Calculated properties

Task: estimate the SCAN result for monoclinic Sr2MoAgO6 (No. 12) (in the Ba2MoAgO6 lattice).
Answer: calculated band gap 0.00 eV

Task: estimate the PBEsol+D3 result for Cs2AgAuCl5F (Fmm2).
Answer: calculated smallest direct gap 0.476 eV

Task: estimate the TASK result for C5H8S3 (C2/c) (remark: doubtful).
Answer: hole mass (harmonic mean over directions) 3.917 m_e

Task: estimate the HISS result for HgTe (P63/mmc) (at 1 GPa) (remark: doubtful: it relaxed to a cell whose proportions differ from the given one's by over 8%).
Answer: density of states within about 0.2 eV of the Fermi level 0.115 states/eV per atom

Task: estimate the r²SCAN result for rhombohedral Ti2ScN (No. 166).
Answer: formation energy -0.97 eV per atom

Q: What does MS0 give for δ′-niobium(III) nitride (pressure: 1.5 GPa)?
A: The density of states within about 0.2 eV of the Fermi level is 0.286 states/eV per atom and the mean Fermi velocity is 4.473 10⁵ m/s.

Task: estimate the r²SCAN result for trigonal AgLi2LaBi2 (No. 164).
Answer: formation energy -0.69 eV per atom

Q: What does vdW-DF-cx give for V2MoSe4Te2 (P-6m2)?
A: The density of states within about 0.2 eV of the Fermi level is 0.446 states/eV per atom, the spin polarisation near the Fermi level is -38.10 % and the largest spin moment on one atom is 0.979 μB.

Q: What does GGA-PBEsol give for cubic neon (No. 225) (remark: doubtful)?
A: The hole mass (harmonic mean over directions) is 5.531 m_e.

Q: What does EAM (force field) give for Co (P4132) (-3.6% biaxial strain in the (001) plane, other dimensions held)?
A: The energy relative to the unstrained cell is 44.21 meV/atom and the mean in-plane stress, positive in tension is -19.08 GPa.

Task: estimate the GGA-PBEsol result for tetragonal Mn2IrRh2PtAl2 (No. 115) (P-4m2 chemical order, 33% hetero-pairs).
Answer: net magnetic moment 1.11 μB per atom

Task: estimate the r²SCAN result for triclinic Mg3ZnPb2S4Se2 (No. 1) (-1.5% equibiaxial strain in (001)).
Answer: hole mass (harmonic mean over directions) 1.326 m_e, energy relative to the unstrained cell 1.925 meV/atom and mean in-plane stress, positive in tension -0.731 GPa

Q: What does r2SCAN+D3(BJ)-ATM give for CH3N3O2S (P-1)?
A: The mean electron effective mass is 4.67 electron masses.

Q: What does r2SCAN+rVV10 give for triclinic C16H4F10N4 (No. 2) (pressure: 1 GPa)?
A: The mean electron effective mass is 2.62 electron masses.

Task: estimate the r²SCAN result for monoclinic GaLuO3 (No. 10) (remark: doubtful).
Answer: hole mass (harmonic mean over directions) 2.499 m_e

Q: What does GGA-PBEsol give for tetragonal Np2Ni2In (No. 127) (+3.6% axial strain along [110] at fixed cross-section) (remark: not the ground state)?
A: The net magnetic moment is 1.44 μB per atom.

Q: What does GGA-PBEsol give for rhombohedral Zr4Ru2NiGa (No. 166) (under uniaxial strain of +0.8% in the [0001] direction)?
A: The calculated band gap is 0.00 eV.

Task: estimate the HSE result for Hf2Ni2SiGe3 (Amm2).
Answer: calculated band gap 0.00 eV

Q: What does GGA-PBEsol give for trigonal Sr3Mg2Ag2Bi4 (No. 164)?
A: The volume is 30.2 Å³ per atom.

Q: What does SevenNet-l3i5 (machine-learned potential) give for orthorhombic BaPd2Zn (No. 59)?
A: The formation energy is -0.57 eV per atom.

Task: estimate the MS0 result for hexagonal Mo2GaC (No. 187) (shear strain of +0.75% between the [1-100] and [11-20] directions) (remark: doubtful: the average over energy may be far from the value at the Fermi level itself, and can even change the other way).
Answer: density of states within about 0.2 eV of the Fermi level 0.537 states/eV per atom

Task: estimate the GGA-PBEsol result for rock-salt RbF (Fm-3m) (remark: without LO-TO splitting).
Answer: highest zone-center phonon frequency 150 cm⁻¹
Experimentally, it has a highest zone-centre phonon of 156 cm⁻¹ (far-infrared reflection).

Task: estimate the optB88-vdW result for orthorhombic TiNbRh6Pb4 (No. 65).
Answer: density of states within about 0.4 eV of the Fermi level 0.766 states/eV per atom

Task: estimate the r2SCAN+SOC result for In3AlNAs3 (P3m1).
Answer: volume 23.6 Å³ per atom

Task: estimate the r²SCAN result for monoclinic In3Al2N3P2 (No. 8).
Answer: lattice constant a 18.57 Å, lattice constant b 3.609 Å, lattice constant c 5.136 Å, density 4.995 g/cm³, mean distance to the nearest neighbour 2.091 Å and β of the conventional cell 104.0 °

Task: estimate the GGA-PBEsol result for tetragonal Cr2Fe2PtNi3 (No. 107).
Answer: density of states within about 0.2 eV of the Fermi level 0.952 states/eV per atom, spin polarisation near the Fermi level -9.14 % and largest spin moment on one atom 2.529 μB

Q: What does GFN1-xTB (tight binding) give for tetragonal Nb7Mo (No. 123) (-1.5% equibiaxial strain in (110))?
A: The volume is 18.3 Å³ per atom.

Task: estimate the r²SCAN result for Y6As5S (C2/m).
Answer: volume 24.1 Å³ per atom

Task: estimate the DD-RSH-CAM result for monoclinic C14H18Au2Cl4N2 (No. 12).
Answer: calculated smallest direct gap 4.117 eV

Task: estimate the rVV10 result for C7H8Cl2O4 (C2) (at 4 GPa).
Answer: volume 9.3 Å³ per atom
Measurements on C7H8Cl2O4 (C2) at ambient pressure find a volume of 11.42 Å³/atom (100 K, diffraction).

Q: What does rev-vdW-DF2 give for monoclinic mercury(I) azide (No. 14) (pressure: 2 GPa)?
A: The mean electron effective mass is 1.34 electron masses.

Task: estimate the MS0 result for rhombohedral Ge3Te4 (No. 166) (pressure: 4 GPa).
Answer: calculated band gap 0.00 eV